1. PdSBr [C2/m]: evGW@r2SCAN computed smallest direct gap 2.376 eV
2. rhombohedral PbSTeZn [R3m], pressure: 0.5 GPa: DFT-HSE06 computed smallest direct gap 1.175 eV
3. rhombohedral scandium copper sulfide (ScCuS2) [R-3m]: B1WC computed smallest direct gap 3.122 eV; vs expt.: ScCuS2 (P3m1): smallest direct gap = 2.3 eV (optical absorption)
4. monoclinic AlLaSeTe [Pm]: MVS computed smallest direct gap 1.168 eV